Formula & Symmetry & System & Theory & Result & measured \\
\hline
Ti & Fm-3m & - & LDA & density of states within about 0.2 eV of the Fermi level 1.592 states/eV per atom; mean Fermi velocity 3.762 10⁵ m/s; Drude plasma energy (mean over directions) 6.359 eV; resistivity times mean free path, ρλ (mean over directions) 4.969 10⁻¹⁶ Ω m² & Ti (P63/mmc): plasma energy = 2.52 eV (Drude fit by eye to infrared optical constants) \\
Ga1 Hf2 & I4/mcm & - & rSCAN & density of states within about 0.2 eV of the Fermi level 0.826 states/eV per atom & - \\
Au & Fm-3m & - & PBE & density of states within about 0.2 eV of the Fermi level 0.281 states/eV per atom; mean Fermi velocity 13.46 10⁵ m/s & - \\
theta-Al2Cu & I4/mcm & at 6 GPa & RPBE & density of states within about 0.2 eV of the Fermi level 0.323 states/eV per atom & - \\
Ca1 Sb2 Zn2 & P$\bar{3}$m1 & -1% isotropic strain within the (0001) plane & PBE & density of states within about 0.2 eV of the Fermi level 0.029 states/eV per atom & - \\
Pd1 Se3 Sr2 & Immm & - & TPSS & density of states within about 0.2 eV of the Fermi level 0.441 states/eV per atom & - \\
V & Im$\bar{3}$m & +1.5% uniaxial strain parallel to [001] & PBE & density of states within about 0.2 eV of the Fermi level 1.805 states/eV per atom; mean Fermi velocity 3.864 10⁵ m/s; Drude plasma energy (mean over directions) 8.015 eV; Drude plasma energy (in the basal plane) 8.049 eV; Drude plasma energy (along c) 7.946 eV; resistivity times mean free path, ρλ (mean over directions) 3.511 10⁻¹⁶ Ω m² & unstrained V (Im-3m): plasma energy = 5.29 eV (from infrared Drude fit, optical), plasma energy = 5.2 eV \\
CrB-type NbB & - & -0.5% uniaxial strain parallel to [010] & PBE & density of states within about 0.2 eV of the Fermi level 0.233 states/eV per atom; mean Fermi velocity 5.884 10⁵ m/s & - \\
rock-salt ZrC & Fm$\bar{3}$m & -1.5% uniaxial strain parallel to [110] & PBEsol & density of states within about 0.2 eV of the Fermi level 0.152 states/eV per atom; mean Fermi velocity 5.480 10⁵ m/s; Drude plasma energy (mean over directions) 3.183 eV; resistivity times mean free path, ρλ (mean over directions) 31.13 10⁻¹⁶ Ω m²; energy relative to the unstrained cell 3.674 meV/atom; uniaxial stress, positive in tension -6.173 GPa & - \\
Os & P63/mmc & - & PBE & density of states within about 0.2 eV of the Fermi level 0.582 states/eV per atom; mean Fermi velocity 7.836 10⁵ m/s & - \\
MoPt2-type WPt$_2$ & - & - & PBEsol & density of states within about 0.2 eV of the Fermi level 0.550 states/eV per atom; mean Fermi velocity 5.689 10⁵ m/s; shear modulus (Hill average) 158.2 GPa; Young's modulus (Hill average) 408.5 GPa; Poisson's ratio (Hill average) 0.291; longitudinal speed of sound in a polycrystal 5.031 km/s & - \\
Sc1 Zr3 & Pm$\bar{3}$m & - & LDA (VWN) & density of states within about 0.2 eV of the Fermi level 1.467 states/eV per atom; mean Fermi velocity 3.582 10⁵ m/s & - \\
HfRuPdSi2 & I-4m2 & - & PBE & density of states within about 0.2 eV of the Fermi level 0.420 states/eV per atom & - \\
SnGe & F-43m & -1.5% biaxial strain in the (001) plane & revPBE & density of states within about 0.2 eV of the Fermi level 0.024 states/eV per atom & - \\
Ca1 Pt5 & P6/mmm & - & r2SCAN & density of states within about 0.2 eV of the Fermi level 0.572 states/eV per atom; Drude plasma energy (mean over directions) 5.072 eV; Drude plasma energy (in the basal plane) 4.678 eV; Drude plasma energy (along c) 5.779 eV; resistivity times mean free path, ρλ (mean over directions) 11.91 10⁻¹⁶ Ω m²; resistivity times mean free path, ρλ (in the basal plane) 14.77 10⁻¹⁶ Ω m² & - \\
C2 Nb1 Ta1 & P4/nmm & using the HfTaC$_2$ cell parameters & revPBE & density of states within about 0.2 eV of the Fermi level 0.363 states/eV per atom & - \\
TiAgPt2 & P-6m2 & on the lattice of TiAgAl2 & vdW-DF2 & density of states within about 0.2 eV of the Fermi level 0.793 states/eV per atom; mean Fermi velocity 4.397 10⁵ m/s; spin polarisation near the Fermi level -11.19 %; largest spin moment on one atom 0.381 μB & - \\
Ag3 Au1 & Fm$\bar{3}$m & - & PBEsol & density of states within about 0.2 eV of the Fermi level 0.271 states/eV per atom; mean Fermi velocity 12.82 10⁵ m/s; elastic constant C11 119.4 GPa; elastic constant C12 132.4 GPa; elastic constant C44 71.24 GPa & - \\
Mo2 Nb1 Ta1 & Fm$\bar{3}$m & - & r2SCAN & density of states within about 0.2 eV of the Fermi level 0.580 states/eV per atom; Drude plasma energy (mean over directions) 8.093 eV; resistivity times mean free path, ρλ (mean over directions) 6.778 10⁻¹⁶ Ω m² & - \\
In2 Zn1 & Fm$\bar{3}$m & - & PBE+SOC & density of states within about 0.2 eV of the Fermi level 0.375 states/eV per atom & - \\
Al5 Cu1 Mo1 W1 & P4/mmm & - & PBEsol & density of states within about 0.2 eV of the Fermi level 0.116 states/eV per atom; shear modulus (Hill average) 109.2 GPa; Young's modulus (Hill average) 266.9 GPa; elastic constant C11 266.4 GPa; elastic constant C12 145.8 GPa; elastic constant C13 74.06 GPa & - \\
L12 MgAg3 & Pm-3m & -1.6% biaxial strain in the (001) plane & r2SCAN & density of states within about 0.2 eV of the Fermi level 0.263 states/eV per atom; mean Fermi velocity 12.93 10⁵ m/s; Drude plasma energy (mean over directions) 8.986 eV; Drude plasma energy (in the basal plane) 8.919 eV; Drude plasma energy (along c) 9.120 eV; resistivity times mean free path, ρλ (mean over directions) 8.536 10⁻¹⁶ Ω m² & - \\
As1 W1 & I4$_1$md & - & MS2 & density of states within about 0.2 eV of the Fermi level 0.616 states/eV per atom; mean Fermi velocity 4.198 10⁵ m/s & - \\
fcc Pt & - & +3% uniaxial strain parallel to [110] & r2SCAN & density of states within about 0.2 eV of the Fermi level 1.665 states/eV per atom; mean Fermi velocity 4.468 10⁵ m/s; Drude plasma energy (mean over directions) 8.927 eV; resistivity times mean free path, ρλ (mean over directions) 3.725 10⁻¹⁶ Ω m²; energy relative to the unstrained cell 3.555 meV/atom; uniaxial stress, positive in tension 2.112 GPa & unstrained Pt (Fm-3m): plasma energy = 5.15 eV (Drude fit by eye to infrared optical constants) \\